## La$_{2}$FeAlO$_{6}$ in P4/mmm, at 8 GPa
GGA-PBEsol results
unit-cell parameter a: 3.734 Å
c lattice constant: 7.513 Å
theoretical density: 7.239 g/cc
mean nearest-neighbour distance: 2.018 Å
d$_{min}$(Al–first shell): 1.854 Å
first-shell Al bond distance (max.): 1.867 Å

## Ga3AlP2As2 in Amm2
GGA-PBE results
unit-cell parameter a: 3.976 Å
b: 7.950 Å
c lattice constant: 11.24 Å
theoretical density: 4.185 g/cc
mean nearest-neighbour distance: 2.417 Å
d$_{min}$(Al–first shell): 2.397 Å

## double perovskite barium manganese tungstate
PBE+U results
unit-cell parameter a: 8.317 Å
experiment: a = 8.203 Å (X-ray powder diffraction)

## cubic yttria in Ia-3, at 12 GPa
GGA-PBEsol results
unit-cell parameter a: 10.30 Å
theoretical density: 5.489 g/cc
mean nearest-neighbour distance: 2.182 Å
d$_{min}$(Y–first shell): 2.178 Å
first-shell Y bond distance (max.): 2.283 Å
relative volume change: -6.697 %
experiment: Y2O3 (D5_3 (bixbyite type), Ia-3) at ambient pressure: a = 10.62 Å (diffraction); Y2O3 (Ia-3) at ambient pressure: density 5.01 g/cm³ (298 K)

## ordered Hf$_{0.8}$Zr$_{0.2}$N in Immm, +1.5% biaxial strain in the (001) plane
r²SCAN results
unit-cell parameter a: 3.247 Å
b: 4.595 Å
c lattice constant: 15.85 Å
theoretical density: 12.29 g/cc
mean nearest-neighbour distance: 2.254 Å
d$_{min}$(Hf–first shell): 2.228 Å

## SnWO$_{5}$ in I4mm
GGA-PBE results
unit-cell parameter a: 5.341 Å
c lattice constant: 9.383 Å
theoretical density: 4.747 g/cc
mean nearest-neighbour distance: 1.872 Å

## MnPdAs in P-62m
GGA-PBE results
unit-cell parameter a: 6.680 Å
c lattice constant: 3.750 Å
theoretical density: 8.123 g/cc
mean nearest-neighbour distance: 2.576 Å

## CuSe in Cmcm, +1.6% biaxial strain in the (001) plane
GGA-PBEsol results
unit-cell parameter a: 3.925 Å
b: 7.120 Å
theoretical density: 6.103 g/cc
mean nearest-neighbour distance: 2.365 Å
d$_{min}$(Se–first shell): 2.309 Å
first-shell Se bond distance (max.): 2.458 Å
experiment: unstrained CuSe (P63/mmc): density 6 g/cm³